| formula | symmetry | system | method | remark | result | experiment |
|---|---|---|---|---|---|---|
| trigonal ordered Cd0.5Mg0.5S | #156 | - | HSE06@PBE | - | calculated minimum vertical band gap 2.963 eV | - |
| Cr4S3OBr4 | - | isolated sheet, +1% equibiaxial in-plane strain | DFT (LDA) | doubtful | conduction band minimum below the vacuum level 5.52 eV | - |
| trigonal ZrNb3Mo2C3 | #156 | - | revTPSS | - | density of states N(E) averaged over approximately EF ± 0.2 eV 0.494 states/eV per atom | - |
| trigonal Zr3TaAl2C2 | #156 | -1.5% [0001] uniaxial strain | CHGNet 0.3.0 (machine-learned potential) | - | volume 16.4 A^3/atom | - |
| L12 Pt3Mn | Pm-3m | - | PET-OMat-S (machine-learned potential) | - | volume 15.1 A^3/atom | volume = 14.83 Å³/atom (diffraction) |
| rhombohedral Cd2NF | #166 | +1.5% [0001] uniaxial strain | WC | - | volume 14.4 A^3/atom | - |
| B2 CoFe | - | - | DFT-PBEsol | - | D_calc 8.685 g/cm^3; average nearest-neighbour interatomic distance 2.425 Å; a-axis length 2.800 Å; ⟨dNN⟩ (Co site, 8-fold coordination) 2.425 Å | density = 8.23 g/cm³ (wairauite, calculated from X-ray cell), a = 2.86 Å (wairauite) |
| orthorhombic GeSSe | #74 | - | DFT-PBE | - | D_calc 4.644 g/cm^3; average nearest-neighbour interatomic distance 2.497 Å; a-axis length 7.002 Å; unit-cell parameter b 7.387 Å; unit-cell edge length c 10.16 Å; ⟨dNN⟩ (Ge site, 6-fold coordination) 2.521 Å | GeSSe (β): density = 3.6 g/cm³ (phase obtained by shock compression) |
| rhombohedral Bi | R-3m | - | DFT-PBE | - | highest Gamma-point phonon wavenumber of the calculated cell 101.3 cm⁻¹ | - |
| Ga6InAlN8 | P-42m | -0.5% biaxial strain in the (001) plane | DFT-PBEsol | - | a-axis length 4.521 Å; unit-cell edge length c 9.123 Å; D_calc 5.985 g/cm^3; average nearest-neighbour interatomic distance 1.941 Å; minimum distance from N to its nearest neighbors 1.892 Å; largest N–ligand distance in the first coordination shell 2.113 Å | - |
| monoclinic ordered Hg0.125Zn0.875Se0.125Te0.875 | #6 | +1% [001] uniaxial strain | DFT-r2SCAN | - | direction-averaged hole mass mh (harmonic mean) 0.267 m_e; total energy per atom referenced to zero strain 0.758 meV/atom; applied uniaxial stress (σ > 0 for tension) 0.889 GPa | - |
| B6N5As | R32 | - | TPSS | - | calculated Eg 1.64 eV | - |